r²SCAN+D3(BJ) predicts that Zr4S2Se5Te (space group P3m1, no. 156) has a lattice constant a of 3.776 Å, a lattice constant c of 24.71 Å, a density of 5.180 g/cm³ and a mean distance to the nearest neighbour of 2.664 Å.
r²SCAN predicts that Cu4Ni2SiGeO10 (space group Cm) (+1.5% uniaxial strain along [001]) has a computed band gap of 0.5 eV.
HSEsol gives YCr2AlO6 (space group R3) an elastic constant C44 of 120.3 GPa, a largest spin moment on one atom of 2.588 μB, a Poisson's ratio (Hill average) of 0.292, a longitudinal speed of sound in a polycrystal of 8.335 km/s, a transverse speed of sound in a polycrystal of 4.515 km/s and an elastic Debye temperature of 694.5 K.
PBEsol+D3 predicts that K2MgGeS4 (space group I-42m, no. 121) has a computed band gap of 2.7 eV.
HSE06 predicts that Rh4Ni (space group R-3m, no. 166) has a density of states within about 0.2 eV of the Fermi level of 0.700 states/eV per atom, a spin polarisation near the Fermi level of 4.04 % and a largest spin moment on one atom of 1.304 μB.
r²SCAN gives Fe2Ru9Zn (space group P4/mmm, no. 123) (remark: doubtful) a magnetic moment of 0.1 μB/atom.
GGA-PBEsol gives rubidium germanium chloride (space group Pmn2_1, no. 31) a volume of 28 Å³/atom. Experiment gives RbGeCl3 (P21/m) a volume of 30.86 Å³/atom (diffraction).
OFR2 predicts that V2CSb (space group P6_3/mmc, no. 194) has a density of states within about 0.2 eV of the Fermi level of 0.989 states/eV per atom.
GGA-PBEsol gives cubic Mn3Ga (space group Fm-3m, no. 225) (at 1.5 GPa) a magnetic moment of 0.0 μB/atom. As measured, Mn3Ga (cubic D0_3, Fm-3m) has a saturation moment per atom of 0.133 μB (film, 300 K, on V-buffered MgO, possible atomic disorder).
r²SCAN predicts that Hg2Mg2S3Te (space group Cm, no. 8) has an onset of strong absorption (10 per μm) of 2.227 eV, a reflectance at 589 nm of 22.47 %, a refractive index at 589 nm of 2.735, an extinction coefficient at 589 nm of 0.399, a refractive index at 193 nm of 2.239 and an extinction coefficient at 193 nm of 1.541.
HSE06 predicts that B2 PdAl (+1% uniaxial strain along [111]) has a computed band gap of 0.0 eV.
GGA-PBEsol predicts that InGa2AlSb4 (space group I-4, no. 82) has a formation energy of -0.1 eV/atom.